Calculated properties

| crystal | symmetry | system | theory | remark | result | observed |
|---|---|---|---|---|---|---|
| ordered Sc0.8Ga0.2N | I-4m2 | on the lattice of In4GaN5 | PET-OMAD-S+D3(BJ) (machine-learned potential) | - | Hill-averaged shear modulus GH 52.72 GPa; Hill Young's modulus EH 136.8 GPa; elastic modulus C11 201.1 GPa; elastic modulus C12 47.54 GPa; elastic modulus C13 86.49 GPa; elastic modulus C33 167.4 GPa | - |
| Ta2Co | I4/mcm | +0.8% uniaxial strain along [001] | DFT-r2SCAN | doubtful: the average over energy may be far from the value at the Fermi level itself, and can even change the other way | average DOS within approximately ±0.2 eV of the Fermi level 0.846 states/eV per atom | - |
| CsAuO | I4/mmm | - | BEEF-vdW | - | calculated lowest direct band-gap energy E_dir 1.541 eV | - |
| Ba2UCoS6 | Fm-3m | - | DFT-PBEsol | - | average DOS within approximately ±0.2 eV of the Fermi level 0.831 states/eV per atom; spin polarisation of the electronic states near the Fermi level 96.73 %; Hill-averaged shear modulus GH 26.02 GPa; Hill Young's modulus EH 70.63 GPa; elastic modulus C11 110.1 GPa; elastic modulus C12 68.68 GPa | - |
| Ba2Mg4CoPt | Amm2 | Amm2 order with 67% unlike pairs | SOGGA11 | - | average DOS within approximately ±0.4 eV of the Fermi level 0.882 states/eV per atom; spin polarisation of the electronic states near the Fermi level -27.64 %; largest local spin magnetic moment μ_spin 0.822 μB | - |
| Mo4GaTe4Se4 | F-43m | - | DFT-PBEsol | - | average DOS within approximately ±0.4 eV of the Fermi level 0.607 states/eV per atom | - |
| GeSb4S7 | P-3m1 | +0.75% biaxial strain in the (0001) plane | rev-vdW-DF2 | doubtful: the gap is so narrow that the bands may be inverted | hole effective mass (harmonic mean over directions) 0.336 m_e | - |
| NaZrPO5 | C2/c | - | GAM | - | energy at which optical absorption first reaches 10 per micrometre 4.520 eV; R(589 nm) 9.549 %; refractive index n (λ = 589 nm) 1.894; 589 nm extinction coefficient 0.000; refractive index n (λ = 193 nm) 1.665; 193 nm extinction coefficient 0.608 | - |
| SrAg2S2 | I41/amd | +1.5% uniaxial strain along [100], other dimensions held | DFT-HSE06 | - | calculated lowest direct band-gap energy E_dir 3.136 eV; hole effective mass (harmonic mean over directions) 0.545 m_e; energy relative to the unstrained structure 0.806 meV atom⁻¹; stress along the uniaxial loading direction (positive for tension) 0.826 GPa | - |
| UCu5 | F-43m | - | DFT-HSE06 | - | calculated energy gap 0.00 eV | band gap 0 eV (a metal, no gap) |
| Hf5Pd | Cmmm | - | optPBE-vdW | - | volume per atom 20.9 Å3/atom | - |
| C16H2Br2F10N4 | P-1 | at 4 GPa | r2SCAN+D4 | - | volume per atom 10.3 Å3/atom | C16H2Br2F10N4 (P-1) at ambient pressure: volume 12.45 Å³/atom (100 K, diffraction) |
| C8H18N2Te4 | C2/m | +0.75% biaxial strain in the (100) plane | r2SCAN+D3(BJ) | - | volume per atom 13.9 Å3/atom | - |
| NiAl3 | Pmmm | -2.4% biaxial strain in the (010) plane | DFT-r2SCAN | - | maximum distance from Ni to its first-shell neighbors 2.699 angstrom; ε⊥ (normal to the (010) plane) 1.989 % | - |
| CuGe | P213 | - | DFT-PBEsol | - | ΔEf 0.17 eV per atom | - |
| Rh3Co4Ni | Pmm2 | - | SevenNet-0 (machine-learned potential) | without LO-TO splitting | highest optical phonon frequency at Γ 259 cm-1 | - |